wulfenite (lead molybdate) (No. 88); HSE06+D3 (remark: D3 may have made this false; without LO-TO splitting); top optical phonon: 925 cm⁻¹ [experiment: highest zone-centre phonon 876 cm⁻¹ (tetragonal wulfenite, powder, Raman spectroscopy)]
NaAlGe (P4/nmm); PBE+D3; longitudinal speed of sound: 4.75 km/s; transverse speed of sound: 2.70 km/s; Debye temperature: 325 K
rock-salt manganese(II) oxide (No. 225); r²SCAN; cohesive energy: 4.91 eV per atom [experiment: cohesive energy 4.75 eV per atom (rock-salt)]
MgCr2O4 (Fd-3m); HSE06+D3; volume: 10.1 Å³ per atom [experiment: volume 10.32 Å³/atom (293 K, diffraction)]
AuLaSb2 (No. 129); optB86b-vdW; volume: 25.9 Å³ per atom [experiment: volume 25.66 Å³/atom (diffraction)]
InBiBa2Se5 (No. 36); r²SCAN; lattice constant a: 4.341 Å; lattice constant b: 19.290 Å; lattice constant c: 13.355 Å [experiment: a = 4.328, b = 19.117, c = 13.181 Å (293 K, diffraction, on the paper's own axes)]
cubic Laves phase Al2Lu; r²SCAN; lattice constant a: 7.708 Å [experiment: a = 7.743 Å (X-ray diffraction)]
m-zirconia; BEEF-vdW; theoretical least direct gap: 3.73 eV [experiment: smallest direct gap 5.3 eV (monoclinic, electron energy loss spectroscopy)]